Calculated properties

formula & symmetry & system & experiment & method & remark & result \\
\hline
Cu2 Nb1 Ti3 & P4/mmm, #123 & -1.2% equibiaxial strain in (100) & - & OFR2 & - & theoretical electronic band gap 0.00 eV \\
BaGd2Se3 & C2/m & +0.8% biaxial strain in the (100) plane & - & HSE06 & - & net magnetic moment μ 0.00 μB per atom \\
D019 MoCo3 & P63/mmc, #194 & -1% uniaxial deformation along [1-100] & unstrained MoCo3 (DO19, P63/mmc): a = 5.125, c = 4.113 Å & PBEsol & - & lattice parameter a 5.006 Å; unit-cell parameter c 4.038 Å; theoretical density 10.27 g/cm^3; mean nearest-neighbour distance 2.450 Å; minimum first-shell distance around Mo 2.503 Å; longest Mo bond length in the first coordination shell 2.528 Å \\
Ba1 H1 La1 S2 & P4/nmm, #129 & - & - & PBEsol & - & formation energy per atom -1.64 eV per atom \\
C5H6N2O5 & P-1, #2 & at 1 GPa & C5H6N2O5 (P-1) at ambient pressure: volume = 9.51 Å³/atom (298 K, diffraction) & rVV10 & - & volume per atom 8.6 Å³/atom \\
krypton (Kr) & Fm-3m, #225 & at 8 GPa & Kr (solid, Fm-3m): exciton binding energy = 1.53 eV (depends on the exciton model applied); Kr (solid, Fm-3m) at ambient pressure: refractive index = 1.367 (at 589 nm, 67 K) & HSE06+BSE & - & EB of the lowest-lying direct exciton 0.746 eV; EX (lowest bright state) 8.565 eV; n_BSE(589 nm) 1.761 \\
FeCo2Ru5 & Cmmm & on the lattice of FeCo2Ni5 & - & r2SCAN & - & density of electronic states g(E) within roughly 0.2 eV on either side of the Fermi level 0.843 states/eV per atom \\
C1 Ge1 Si2 & Pmc21, #26 & -1% equibiaxial strain in (100) & - & SCAN & - & theoretical electronic band gap 0.00 eV \\
Rh4Cu2In2BC & I4/mmm & +2.25% shear strain between [110] and [001] & - & mBEEF & - & density of electronic states g(E) within roughly 0.2 eV on either side of the Fermi level 0.298 states/eV per atom \\
Pt8 S7 Se1 & P1, #1 & -0.8% uniaxial deformation along [010] & - & CHGNet 0.3.0 (machine-learned potential) & - & volume per atom 17.9 Å³/atom \\
K4 Ni1 Pd1 S4 & C2/m, #12 & - & - & evGW0@PBEsol & - & theoretical electronic band gap 1.93 eV \\
Co1 Pd5 & R32, #155 & -1% equibiaxial strain in (0001) & - & TASK & - & theoretical electronic band gap 0.00 eV \\
Co6 Hf7 & R-3m, #166 & - & - & MACE-MPA-0 (machine-learned potential) & without LO-TO splitting & highest phonon wavenumber at q = 0 (without LO–TO splitting) 209 1/cm \\
SrMgPt4Sn2 & R-3m & +0.5% uniaxial strain along [0001] & - & v2-sregTM & - & theoretical electronic band gap 0.00 eV \\
molybdenum diselenide (MoSe2) & P-6m2, #187 & at 0.5 GPa & MoSe2 (P63/mmc) at ambient pressure: smallest direct gap = 1.47 eV (single crystal, optical absorption) & mTASK & - & theoretical smallest valence-to-conduction band gap at the same k-point 1.777 eV \\
CsCl-type RhGa & - & - & formation enthalpy = -146.4 kJ/mol (powder, high-temperature direct synthesis calorimetry) & HSE06 & doubtful: it includes the strain energy of another functional's geometry & formation energy per atom -0.93 eV per atom \\
Pb4 S2 Se1 Te1 & I-42m, #121 & - & - & r2SCAN & - & hole effective mass (harmonic mean over directions) 0.559 m0 \\
Au1 Br7 Rb2 & I4/mmm, #139 & - & - & MS-PBEl & doubtful & hole effective mass (harmonic mean over directions) 0.837 m0 \\
F8 Tl1 V1 & Amm2, #38 & +1% uniaxial deformation along [001] & - & evGW0@r2SCAN & - & theoretical smallest valence-to-conduction band gap at the same k-point 5.653 eV \\
Cl3 K1 Na2 & P-3m1, #164 & - & - & PBEsol0 & - & theoretical electronic band gap 7.08 eV \\
C2 N2 S1 Sc8 Se3 & C2/m, #12 & -4.5% equibiaxial strain in (001) & - & SevenNet-l3i5 (machine-learned potential) & - & E_strain 47.98 meV per atom; mean in-plane stress (negative in compression) -11.58 GPa \\
B4 Cr1 Fe1 & P6/mmm, #191 & - & - & HSE06 & doubtful: it relaxed to a cell whose proportions differ from the given one's by over 8% & density of electronic states g(E) within roughly 0.4 eV on either side of the Fermi level 0.194 states/eV per atom; spin polarization ratio near the Fermi energy -5.57 %; largest on-site spin moment 3.455 μ_B \\
C6H11F6N2P & P21/c, #14 & - & - & HSE06+D3(BJ) & without LO-TO splitting & highest phonon wavenumber at q = 0 (without LO–TO splitting) 3324 1/cm \\
Ru1 Ti3 Zn2 & P4/mmm, #123 & - & - & WC & - & density of electronic states g(E) within roughly 0.2 eV on either side of the Fermi level 0.463 states/eV per atom \\